| Crystal | Space group | System | Method | Theoretical band gap Eg [eV] | experimental value |
|---|---|---|---|---|---|
| MgAl | No. 227 | - | GGA-PBE | 0.00 | MgAl (phase not stated): band gap = 0 eV (metallic, no gap) |
| rock-salt ZrN | Fm-3m | at 7.5 GPa | r²SCAN | 0.00 | ZrN (Fm-3m) at ambient pressure: band gap = 0 eV (a metal, no gap) |